| crystal | symmetry | theory | formation energy [eV atom⁻¹] | experimental value |
|---|---|---|---|---|
| orthorhombic ScGaH | #63 | r2SCAN meta-GGA | -0.63 | - |
| Ti2VB4C | R-3m | r2SCAN meta-GGA | -0.94 | - |
| Cs2Pb2Si4O11 | Fmm2 | r2SCAN meta-GGA | -2.50 | - |
| orthorhombic AgTaWO6 | #44 | r2SCAN meta-GGA | -2.22 | - |
| orthorhombic Sc2WO6 | #19 | r2SCAN meta-GGA | -3.20 | - |
| ZnAl2O4 spinel | Fd-3m | r2SCAN meta-GGA | -2.90 | formation enthalpy = -2067 kJ/mol (cubic) |
| rhombohedral Ag2IrNbS4 | #160 | r2SCAN meta-GGA | -0.65 | - |
| rhombohedral GaSiS | #166 | r2SCAN meta-GGA | -0.49 | - |
| orthorhombic AgSr2YS4 | #65 | r2SCAN meta-GGA | -1.96 | - |
| PbY4Ge3O14 | R-3m | r2SCAN meta-GGA | -2.71 | - |
| Ga2AlP3 | Cmc21 | r2SCAN meta-GGA | -0.59 | - |
| YAg3Zn2 | P6/mmm | r2SCAN meta-GGA | -0.18 | - |
| cubic Li2CaZn | #225 | r2SCAN meta-GGA | -0.03 | - |
| monoclinic vanadium dioxide fluoride | #7 | r2SCAN meta-GGA | -2.64 | - |
| tetragonal Li2LaInTe4 | #121 | r2SCAN+rVV10 | -1.11 | - |
| tetragonal plumbous bromide | #141 | r2SCAN meta-GGA | -1.03 | PbBr2 (Pnma): formation enthalpy = -279 kJ/mol |
| orthorhombic K4HfTe4 | #62 | r2SCAN+rVV10 | -1.20 | - |
| orthorhombic Cu4SeS | #20 | r2SCAN meta-GGA | -0.14 | - |
| rhombohedral silver bismuth sulphide | #166 | r2SCAN meta-GGA | -0.31 | AgBiS2 (phase not stated): formation enthalpy = -118.6 kJ/mol, or -0.3073 eV/atom (298 K, EMF) |
| triclinic Cs3Na2TaO5 | #2 | r2SCAN meta-GGA | -2.10 | - |
| orthorhombic Ba3Sr2Ge3 | #63 | r2SCAN meta-GGA | -0.55 | - |
| Rh3ZnGa2 | P-3m1 | r2SCAN meta-GGA | -0.72 | - |
| monoclinic BiSbI4Cl2 | #8 | r2SCAN+D4 | -0.64 | - |
| rhombohedral Li2Zr(CN2)3 | #167 | r2SCAN+D4 | -0.73 | - |